Calculated properties

Q: What does DFT (r2SCAN) give for Ti$_{2}$NbTa$_{3}$C$_{6}$ [#5] (at 20 GPa)?
A: The density of states within about 0.4 eV of the Fermi level is 0.277 states/eV per atom.

Task: estimate the AM05 result for CrMo$_{3}$N$_{4}$ [#12] (+1.5% strain applied along the [0001] axis).
Answer: density of states within about 0.4 eV of the Fermi level 0.557 states/eV per atom and largest spin moment on one atom 0.875 μB

Task: estimate the DFT (r2SCAN) result for VTi$_{3}$Hf$_{2}$N$_{6}$ [#8] (+0.5% strain applied along the [001] axis).
Answer: density of states within about 0.4 eV of the Fermi level 0.388 states/eV per atom, energy relative to the unstrained cell 0.330 meV/atom and uniaxial stress, positive in tension 2.154 GPa

Task: estimate the DFT (PBEsol) result for Ir$_{2}$CoRuSi$_{8}$ [#10] (+3% strain applied along the [010] axis).
Answer: density of states within about 0.4 eV of the Fermi level 0.444 states/eV per atom

Q: What does DFT (PBEsol) give for Ga$_{8}$NAs$_{4}$Sb$_{3}$ [#156]?
A: The density of states within about 0.4 eV of the Fermi level is 0.116 states/eV per atom.

Task: estimate the DFT (r2SCAN) result for Pd$_{3}$Co$_{2}$Si$_{10}$ [#139] (+0.8% equibiaxial strain in (001)).
Answer: density of states within about 0.4 eV of the Fermi level 0.233 states/eV per atom, energy relative to the unstrained cell 0.456 meV/atom and mean in-plane stress, positive in tension 0.807 GPa

Task: estimate the DFT (LDA) result for Co$_{5}$La [#66] (-3.6% strain applied along the [010] axis) (remark: doubtful).
Answer: density of states within about 0.4 eV of the Fermi level 1.532 states/eV per atom and spin polarisation near the Fermi level -46.13 %

Q: What does DFT (LDA) give for Sn$_{2}$S$_{2}$SeTe [#156] (constrained to the Mo$_{2}$S$_{2}$SeTe lattice) (remark: doubtful)?
A: The density of states within about 0.4 eV of the Fermi level is 0.497 states/eV per atom.

Task: estimate the DFT (LDA) result for Mn5Si3 [P63/mcm] (+2% uniaxial strain along [11-20], other dimensions held).
Answer: density of states within about 0.4 eV of the Fermi level 1.141 states/eV per atom, energy relative to the unstrained cell 6.288 meV/atom and uniaxial stress, positive in tension 9.415 GPa

Q: What does PW91 give for La4Sb3 [I-43d] (remark: doubtful)?
A: The density of states within about 0.4 eV of the Fermi level is 0.892 states/eV per atom.

Measurements on CrSb2 (orthorhombic marcasite, Pnnm) find an ordered moment of 1.9 μB (for Cr, neutron diffraction).
Task: estimate the DFT (LDA) result for CuAl2-type CrSb$_{2}$ [#140] (ferromagnetically ordered).
Answer: density of states within about 0.4 eV of the Fermi level 0.723 states/eV per atom, spin polarisation near the Fermi level 23.31 % and largest spin moment on one atom 2.200 μB

Q: What does DFT (PBEsol) give for TiNb2N3 [P4/mmm] (on the lattice of HfNb2N3)?
A: The density of states within about 0.4 eV of the Fermi level is 0.505 states/eV per atom.